Calculated properties

Formula  Space group  Functional  Result  expt.
Au₂Mg₈Ru  #71  r2SCAN  imaginary dielectric function ε2 (interband only) at 3 eV 11; imaginary dielectric function ε2 (interband only) at 5 eV 3.8  -
NbO₅P  #9  r2SCAN  cell volume per atom 12.9 A^3/atom  NbO5P (P4/n): volume = 11.97 Å³/atom (diffraction)
C₂H₈AgAsF₆N₂  #62  r2SCAN+rVV10  NN N–H separation 1.02 Å; NN C–H separation 1.09 Å; NN As–F separation 1.74 Å; NN Ag–N separation 2.14 Å  -
SrMg2Hf2O7  I4/mmm  HSE06  calculated electronic band gap 5.33 eV  -